Calculated properties

wolframite-type manganese(II) tungstate; r2SCAN+U; maximum atomic magnetic moment μ_max: 4.18 μ_B; magnetisation μ_0M: 0.00 T; ferromagnetic stabilization energy relative to the lowest competing magnetic order: -4 meV per magnetic atom; vs observed: ordered moment = 4.5 μB (wolframite, monoclinic P2/c, for Mn, 9 K, neutron diffraction)
Mn3Se2S (P-62m); HSE06 hybrid DFT; calculated VBM–CBM gap: 2.06 eV
OsKCs2O6 (Fmm2, No. 42); r2SCAN meta-GGA; net spin moment: 0.00 μB/atom
TaEuO3 (Pm-3m, No. 221); r2SCAN meta-GGA; ΔE_f: -3.08 eV/atom
MnRb2Br5 (P4/mmm, No. 123), transition: Néel; PBE force theorem, mean field; Néel temperature in the mean-field approximation (force theorem): 386 K
MgLiCl3 (Cmc21, No. 36); DFT (PBE); net spin moment: 0.00 μB/atom
Pd2BrCl3 (P1); r2SCAN+rVV10; net spin moment: 0.00 μB/atom
SnKSb (P63mc, No. 186); r2SCAN meta-GGA; volume per atom: 36.8 Å³ per atom; vs observed: volume = 35.89 Å³/atom (diffraction)
LaPbO2Cl (Cmcm, No. 63); r2SCAN+rVV10; ΔE_f: -2.62 eV/atom
Pa2SrO6 (Immm, No. 71); r2SCAN, harmonic; frequency of the lowest-lying optic mode at the Brillouin-zone centre (r²SCAN, imaginary taken as negative): 98 cm-1; highest optical phonon frequency at the Gamma point calculated with r2SCAN without LO/TO splitting: 625 cm-1; softest cell-doubling zone-boundary phonon in r2SCAN (imaginary frequencies given as negative): 67 cm-1; largest imaginary phonon frequency (r2SCAN, given as negative, 0 if none): 0 cm-1; maximum phonon energy ħω_max (r²SCAN): 647 cm-1; r²SCAN mean phonon frequency: 314 cm-1
Sn2Cs2Se5 (C2, No. 5); HSE06 hybrid DFT; calculated VBM–CBM gap: 2.21 eV
CoBF5 (C2/c, No. 15); r2SCAN+U; volume per atom: 12.8 Å³ per atom
Tl3Ho5 (P63/mcm, No. 193); DFT (PBEsol); ρ_calc: 10.87 g/cc; N(E_F): 1.22 per eV per atom
Yb2GeS4 (P21/m, No. 11); r2SCAN meta-GGA; ΔE_f: -1.49 eV/atom
NbAcBa2O6 (P21, No. 4); HSE06 hybrid DFT; calculated VBM–CBM gap: 4.92 eV
Y4C3 (I-43d); diffusion Monte Carlo on cohesion (with LDA's fixed nodes, against r2SCAN+rVV10); ΔE_coh (DMC − DFT): 0.02 eV/atom